{"formula": "MgCd₄SSe₄", "sg": "R3m", "case": "on the lattice of MgZn4SSe4", "xc": "LDA", "computed band gap Eg [eV]": 1.04}
{"formula": "Zn₂As₂O₇", "sg": "C2/m", "case": "at 15 GPa", "xc": "PBEsol0", "lowest zone-center optical phonon frequency (negative if imaginary) [1/cm]": -123.5}
{"formula": "Hg₂Pb₂SSeTe₂", "sg": "Cmm2", "xc": "HSE06", "computed band gap Eg [eV]": 0.53}
{"formula": "YCu₂Si", "sg": "P6₃/mmc", "xc": "r²SCAN", "computed band gap Eg [eV]": 0.00}
{"formula": "CuBO2", "sg": "I-42d", "xc": "r²SCAN", "remark": "doubtful: it includes the strain energy of another functional's geometry", "E_f [eV atom⁻¹]": -1.63}
{"formula": "Co₄PdPt₃", "sg": "I4/mmm", "xc": "r²SCAN", "unit cell dimension a [angstrom]": 5.353, "c-axis lattice parameter [angstrom]": 7.448, "density [g/cc]": 14.43, "mean nearest-neighbour (NN) spacing [angstrom]": 2.655}
{"formula": "Rb3LuCl6", "sg": "R-3", "xc": "HISS", "incompressibility [GPa]": 15}
{"formula": "CuAuMnGeSe₄", "sg": "I-4", "xc": "r²SCAN", "mean atomic volume [Å3/atom]": 23.7}
{"formula": "3R-MoTe₂", "xc": "LDA", "remark": "doubtful: it includes the strain energy of another functional's geometry", "energy relative to the 2H phase [meV atom⁻¹]": 4.87}
{"formula": "KTaN2", "sg": "I-42d", "xc": "DD-r²SCANH", "computed band gap Eg [eV]": 4.17, "experiment": "KTaN2 (Pbca): band gap = 2.5 eV (powder, diffuse reflectance)"}
{"formula": "rhombohedral GeTe", "case": "-1% uniaxial strain along [1-100]", "xc": "WC", "E(ε) − E(0) [meV atom⁻¹]": 0.647, "uniaxial stress (tension positive) [GPa]": -0.785}
{"formula": "RuPSe", "sg": "P21/c", "case": "on the lattice of RuAsSe", "xc": "HSE06", "computed smallest direct gap [eV]": 1.381}
{"formula": "Y₃AuZn₂", "sg": "P4/mmm", "xc": "AM05", "DOS near EF (about ±0.2 eV) [states/eV per atom]": 0.821}
{"formula": "CsNaCdO2", "sg": "C2/m", "xc": "MACE-MPA-0 (machine-learned potential)", "E_f [eV atom⁻¹]": -1.25}
{"formula": "YZnPO", "sg": "R-3m", "case": "+2.25% shear strain between [1-100] and [11-20]", "xc": "r²SCAN", "remark": "without LO-TO splitting", "top zone-centre optical mode [1/cm]": 468}
{"formula": "NiSiP", "sg": "F-43m", "xc": "HSEsol", "DOS near EF (about ±0.2 eV) [states/eV per atom]": 0.388, "Fermi-surface average of vF [10⁵ m/s]": 7.874}
{"formula": "CsNaMg₂P₂", "sg": "P4mm", "xc": "PBEsol", "electron effective mass m* [m₀]": 0.19}
{"formula": "BiAsTe₃", "sg": "Cm", "xc": "PET-OMat-S+D3(BJ) (machine-learned potential)", "E_f [eV atom⁻¹]": -0.08}
{"formula": "In₂Ga₂SeS₂Te", "sg": "Cm", "xc": "SevenNet-0+D3(BJ) (machine-learned potential)", "G_Hill [GPa]": 12.74, "Young's modulus E in the Hill approximation [GPa]": 33.17, "Γ-point frequency of the computational cell's topmost phonon branch [1/cm]": 293.7, "mixing energy relative to In₂Ga₂Se₃Te and In₂Ga₂S₃Te in the Cm structure [meV atom⁻¹]": 0.390, "ν_VRH": 0.302}
{"formula": "MoNiGe2", "sg": "P4mm", "case": "on the lattice of MoNiCu2", "xc": "PBEsol", "ab-plane electron-phonon resistivity at room temperature [micro-ohm cm]": 13.89, "phonon contribution to the c-axis resistivity at room temperature [micro-ohm cm]": 44.64, "dimensionless electron–phonon coupling λel-ph": 0.581, "electron mean free path at room temperature [nm]": 6.073}
{"formula": "Ge3In2S6", "sg": "R3m", "xc": "r²SCAN+rVV10", "remark": "without LO-TO splitting", "top zone-centre optical mode [1/cm]": 333}
{"formula": "MgNiO2", "sg": "P4/mmm", "xc": "HSE06", "computed band gap Eg [eV]": 3.11}
{"formula": "SrCaIr₂Fe₂Sn₄", "sg": "C222", "xc": "PBEsol", "remark": "not the ground state", "lowest zone-center optical phonon frequency (negative if imaginary) [1/cm]": -39.34}
{"formula": "Cs2Li4BiSb", "sg": "Pmm2", "xc": "r²SCAN+D3(BJ)", "remark": "doubtful", "average electronic part of the relative permittivity": 6.041, "zero-frequency electronic refractive index (directional average)": 2.458}